Simulation summary

Calculations on HfPRh (#216) with r²SCAN (remark: doubtful) yield a total (electronic + ionic) dielectric constant of 19.6.
Calculations on CuIr2Ta (#123) with SevenNet-l3i5 (machine-learned potential) (remark: without LO-TO splitting) yield a top zone-centre optical mode of 173 cm-1.
With r²SCAN, we obtain for GaGeTi4 (#123) a density of states N(E) averaged over approximately E_F ± 0.2 eV of 0.447 states/eV per atom, a free-carrier plasma energy averaged over all directions of 2.720 eV, a ħω_p,ab of 3.048 eV, a Drude plasma frequency for light polarized along c of 1.903 eV, a directionally averaged resistivity–mean free path product of 24.98 10⁻¹⁶ Ω m² and a resistivity–mean free path product in the basal plane of 20.05 10⁻¹⁶ Ω m².
With LAK, we obtain for Co3Ni (#221) (keeping the MoCo3 lattice) (remark: doubtful: a control may not isolate what it is meant to, or may not be quite as described) a density of states N(E) averaged over approximately E_F ± 0.2 eV of 0.630 states/eV per atom, a mean Fermi velocity ⟨v_F⟩ of 4.077 10⁵ m/s, a near-E_F spin polarization of -62.25 % and a max. atomic spin moment m_s of 2.087 μB.
With SG4, we obtain for GaNi3 (#139) a density of states N(E) averaged over approximately E_F ± 0.2 eV of 1.311 states/eV per atom, a mean Fermi velocity ⟨v_F⟩ of 1.838 10⁵ m/s, a free-carrier plasma energy averaged over all directions of 4.414 eV, a ħω_p,ab of 3.897 eV, a Drude plasma frequency for light polarized along c of 5.299 eV and a directionally averaged resistivity–mean free path product of 8.358 10⁻¹⁶ Ω m².
Calculations on AgGeTi6 (#187) with HSE (remark: doubtful: the average over energy may be far from the value at the Fermi level itself, and can even change the other way) yield a density of states N(E) averaged over approximately E_F ± 0.2 eV of 0.655 states/eV per atom.
With PBEsol+D3(BJ), we obtain for Cs2RbTlCl4 (I4/mmm) (+2% uniaxial strain along [001]) (remark: without LO-TO splitting) a top zone-centre optical mode of 152 cm-1.
Calculations on Ba2CaSr (#216) with HSE yield a bulk modulus of 11 GPa.
With WC, we obtain for Cd3SeTe2 (#8) a formation energy referenced to the R3m phases of CdSe and CdTe of 11.48 meV per atom.
Calculations on MgSbAs (I212121) with GGA-PBEsol yield a m_e* of 0.15 m₀.
With r²SCAN, we obtain for Ir5Ni (#187) (keeping the NiCu5 lattice) an average nearest-neighbor distance of 2.456 angstrom and a mean bond length between the Ir site and its 12 nearest neighbours of 2.527 angstrom.
With r²SCAN, we obtain for ScRhPtAu (Pmmm) a density of states N(E) averaged over approximately E_F ± 0.2 eV of 0.747 states/eV per atom and a mean Fermi velocity ⟨v_F⟩ of 3.506 10⁵ m/s.
With sX-LDA, we obtain for Xe (#194) (under 4.5 GPa) a calculated band-gap energy of 7.15 eV. In the lab, Xe (Fm-3m) at ambient pressure shows a band gap of 9.33 eV (limit of the j=3/2 exciton series).
With PET-OMAD-S (machine-learned potential), we obtain for Al2Ga2Sb2SnTe (#5) a mean atomic volume of 29.2 Å^3/atom.
With SevenNet-0 (machine-learned potential), we obtain for HfOSc (#129) (remark: without LO-TO splitting) a top zone-centre optical mode of 436 cm-1.
Calculations on Al3P5Sb2 (#119) (under 3 GPa) with MACE-MPA-0 (machine-learned potential) yield a lowest zone-centre optic mode frequency (negative when imaginary) of -43.97 cm-1.